DFT results

Task: estimate the PBE result for Al2PdNi (P2_1/m, No. 11).
Answer: formation energy per atom -0.70 eV per atom

Q: What does WC give for Ru2SrBaO6 (Imm2, No. 44)?
A: The net spin moment is 0.29 μ_B/atom.

Q: What does PBE give for PtLaSb (P-6m2, No. 187)?
A: The volume per atom is 25.7 Å³ per atom.

Q: What does PBE give for SnSi2O6 (C222, No. 21)?
A: The CBM effective mass is 0.63 m_0.

Q: What does r2SCAN give for Al2Ga6P7As (P3m1, No. 156) (ε_biax = +1.5% in the (0001) plane)?
A: The strain perpendicular to the (0001) plane is -0.534 %.

As measured, unstrained CoGa3 (P42/mnm) has a volume of 15.60 Å³/atom (diffraction).
Q: What does PET-OMat-S (machine-learned potential) give for CoGa3 (P42/mnm) (-0.5% uniaxial strain along [001])?
A: The volume per atom is 15.9 Å³ per atom.

Task: estimate the PET-OMat-S (machine-learned potential) result for Fe2Cr2TiZr (Amm2, No. 38) (ε_biax = -1% in the (010) plane).
Answer: strain-induced change in total energy 1.930 meV atom⁻¹ and average in-plane stress (tensile positive) -2.325 GPa

Experiment gives unstrained KCoO2 (P4/nmm) a volume of 14.36 Å³/atom (diffraction).
Q: What does PBE give for KCoO2 (I-4) (+0.75% biaxial strain in the (001) plane)?
A: The volume per atom is 15.1 Å³ per atom.

Q: What does PBEsol give for Ni2PtRuGe4 (Pm, No. 6) (remark: doubtful: it includes the strain energy of another functional's geometry)?
A: The formation energy per atom is -0.32 eV per atom.

Q: What does PBE give for KGdIr2Se6 (P4/mmm) (-1.2% biaxial strain in the (001) plane)?
A: The calculated E_gap is 0.00 eV.

Q: What does r2SCAN+rVV10 give for Cd2SSe (P4/mmm, No. 123)?
A: The volume per atom is 21.3 Å³ per atom.

Task: estimate the PBE+D3(BJ) result for TaPtTe4 (P2/m).
Answer: average Ta-site bond length (6 nearest neighbors) 2.783 angstrom

Task: estimate the MACE-MPA-0 (machine-learned potential) result for Ti2CaSrO6 (Pmm2, No. 25).
Answer: volume per atom 12.2 Å³ per atom

Q: What does LDA give for a 2D sheet of BiSbTe3 (+2% in-plane biaxial strain)?
A: The E_vac − E_CBM is 4.87 eV.

Experimentally, unstrained ZnO (P63mc) has an electron mass of 0.3 m_e.
Task: estimate the LDA result for B3 zinc(II) oxide (applied [001]–[110] shear of +5.4%).
Answer: CBM effective mass 0.12 m_0

Q: What does MACE-MPA-0 (machine-learned potential) give for CuInO (P-42m, No. 111) (remark: without LO-TO splitting)?
A: The highest Γ-point phonon frequency is 592 cm^-1.

Task: estimate the r2SCAN+D3(BJ)-ATM result for Sc2GeSiO7 (Cm, No. 8) (remark: doubtful: it includes the strain energy of another functional's geometry).
Answer: formation energy per atom -3.13 eV per atom

Q: What does PBEsol give for ZnCdTe2 (P3m1, No. 156) (ε_biax = -1.5% in the (0001) plane)?
A: The volume per atom is 30.1 Å³ per atom.

Task: estimate the PBE result for Zr2HfN3 (I4/mmm, No. 139).
Answer: N(E) within ~0.2 eV of EF 0.317 states/eV per atom, ħω_p (directional average) 7.315 eV, in-plane Drude plasma frequency 8.128 eV, c-axis unscreened plasma energy 5.327 eV, ρ × λ (directional average) 8.321 10⁻¹⁶ Ω m² and ρλ perpendicular to the c-axis 7.091 10⁻¹⁶ Ω m²

Task: estimate the vdW-DF-C09 result for KLaZrNbO6 (F-43m) (at 2.5 GPa).
Answer: N(E) within ~0.2 eV of EF 0.242 states/eV per atom

Task: estimate the PBEsol result for Hg4CsAs3 (P4/mmm, No. 123) (remark: doubtful: it relaxed to a cell whose proportions differ from the given one's by over 8%).
Answer: N(E) within ~0.2 eV of EF 0.300 states/eV per atom

Task: estimate the PBE+D3 result for PbGe3Si2N8 (Pm, No. 6).
Answer: calculated E_gap 1.18 eV

Q: What does optB88-vdW give for CdRbSb (P4/nmm, No. 129)?
A: The lowest optical-branch frequency at the BZ center (negative for an imaginary mode) is 39.60 cm^-1.

Q: What does r2SCAN+rVV10 give for SnSrO2 (Cmc2_1, No. 36)?
A: The calculated smallest direct gap is 1.211 eV.